Simulation summary

[WC] Pb2SbNbO6 (P4/mmm): volume = 14.3 Å³/atom
[DFT (r2SCAN)] diamond (C), (001) in-plane biaxial strain of +1%: calculated Eg (direct) = 5.564 eV; vs experimental value: unstrained C (Fd-3m): smallest direct gap 7.3 eV (ultraviolet reflectance with Kramers-Kronig analysis)
[GW (G0W0@LDA)] antifluorite Li2S (Fm-3m), (110) in-plane biaxial strain of +1.2%: calculated bandgap = 5.10 eV
[DFT (r2SCAN)] VOBr, isolated sheet: E_vac − E_CBM = 5.30 eV
[DFT-PBEsol] Rh2ThSi2 (I4/mmm), (100) in-plane biaxial strain of -1.2%: volume = 16.5 Å³/atom
[PET-MAD-S 1.6 (machine-learned potential)] In6SbAs2P3 (P31m), +2% biaxial strain in the (0001) plane, other dimensions held: lowest zone-center optical phonon frequency (negative if imaginary) = 49.55 1/cm
[HSE06@PBE] TlGa2AlP4 (Cm), at 1.5 GPa: calculated Eg (direct) = 1.901 eV
[DFT-PBE] GaAlPSb (R3m): volume = 25.6 Å³/atom
[DFT-PBE] GaInAl2TeSe3, isolated sheet, in-plane εxx = εyy = -2% (remark: doubtful): ionization potential = 5.56 eV
[DFT-PBEsol] GeSc2Te4, isolated sheet: ionization potential = 5.30 eV
[DFT-PBEsol] HfWMo2N4 (P3m1), at 10 GPa: near-Fermi-level density of states (DOS, window half-width ≈ 0.2 eV) = 0.343 states/eV per atom
[MACE-MPA-0+D3(BJ) (machine-learned potential)] ordered SnS1.25Se0.75 (Cm): ΔHf = -0.50 eV/atom